HfMg (P-6m2)
functional: PBE
volume: 22 Å³ per atom

monoclinic Fe2PAsSe6 (Cm, monoclinic)
functional: rev-vdW-DF2
volume: 21 Å³ per atom

tetragonal Hf2TiSiO8 (I-4m2, tetragonal)
functional: MACE-MPA-0 (machine-learned potential)
volume: 12 Å³ per atom

CaMg3H8 (Immm)
functional: PBE
volume: 11 Å³ per atom

monoclinic AgCu (C2/m, monoclinic)
functional: PBEsol
volume: 14 Å³ per atom

monoclinic MgCdHgO3 (Cm, monoclinic)
functional: PBEsol
volume: 15 Å³ per atom

orthorhombic HfTa2Si6 (C222, orthorhombic)
functional: PBEsol
volume: 15 Å³ per atom

Al2SbAs (P-4m2)
functional: MACE-MPA-0 (machine-learned potential)
volume: 26 Å³ per atom

tetragonal Al2AsP (P-4m2, tetragonal)
functional: GFN1-xTB (tight binding)
volume: 21 Å³ per atom

trigonal In3PAsSb (P3m1, trigonal)
functional: PET-OMAD-S (machine-learned potential)
volume: 29 Å³ per atom

monoclinic MoSTe (Cm, monoclinic)
functional: LDA
volume: 21 Å³ per atom

Ti2GeSi3 (P2/c)
functional: PBEsol
volume: 14 Å³ per atom

vacancy-ordered double perovskite Cs2PbCl6 (Fm-3m, cubic)
functional: PET-OMAD-S+D3(BJ) (machine-learned potential)
volume: 29 Å³ per atom
experiment: volume = 31.39 Å³/atom (diffraction)

half-Heusler ScPdSb
functional: PBEsol
volume: 21 Å³ per atom

monoclinic Al3N2As (Cm, monoclinic)
functional: PBE
volume: 14 Å³ per atom

AlB2-type HfB2 (P6/mmm)
functional: rev-vdW-DF2
volume: 10 Å³ per atom
experiment: volume = 9.90 Å³/atom (diffraction)

alpha-quartz GeO2
functional: rigid-ion Morse (force field)
volume: 17 Å³ per atom
experiment: volume = 13.53 Å³/atom (diffraction)

rock-salt PbSe (Fm-3m)
functional: GFN1-xTB (tight binding)
volume: 26 Å³ per atom
experiment: volume = 28.71 Å³/atom (diffraction)

InGaO3 (R-3)
functional: PBEsol
volume: 11 Å³ per atom
experiment: InGaO3 (P63/mmc): volume = 11.42 Å³/atom (diffraction)

Fe2CoNi (Pmmm)
functional: MACE-MPA-0 (machine-learned potential)
volume: 11 Å³ per atom

orthorhombic VWO5 (Pmma, orthorhombic)
functional: PBE
volume: 12 Å³ per atom

orthorhombic ZnSiO3 (Ibam, orthorhombic)
functional: MACE-MPA-0 (machine-learned potential)
volume: 15 Å³ per atom
experiment: ZnSiO3 (C2/c): volume = 11.05 Å³/atom (diffraction)

orthorhombic NaLiC2 (Imm2, orthorhombic)
functional: r2SCAN
volume: 15 Å³ per atom

rhombohedral ScInF6 (R-3, rhombohedral)
functional: PBEsol
remark: doubtful
volume: 16 Å³ per atom